Simulation summary

| Formula | Symmetry | Case | expt. | Method | Computed band gap E$_{g}$ [eV] |
|---|---|---|---|---|---|
| K4Li2AsP | Amm2 | -3% biaxial strain in the (001) plane | - | HSE06@PBE | 1.50 |
| AlWMoNi | F-43m | - | - | PW91 | 0.00 |
| NaLaBiI | P4/mmm | - | - | HSE | 0.22 |
| ordered SnS$_{1.5}$Se$_{0.5}$ | P3m1 | +1% biaxial strain in the (0001) plane | - | PBE0@PBE | 2.07 |
| In$_{3}$ScO$_{6}$ | R3 | +3% shear strain between [1-100] and [11-20] | - | HSE03 | 3.23 |
| PbHfO$_{3}$ | R3m | +2% biaxial strain in the (0001) plane, other dimensions held | unstrained PbHfO3 (perovskite, Pbam): band gap = 3.4 eV (optical measurement) | HSE | 4.14 |
| ZrSnSSe$_{3}$ | P3m1 | +2.4% biaxial strain in the (0001) plane | - | rev-vdW-DF2 | 0.39 |
| CaSn | Cmcm | - | - | PBE+D3(BJ) | 0.00 |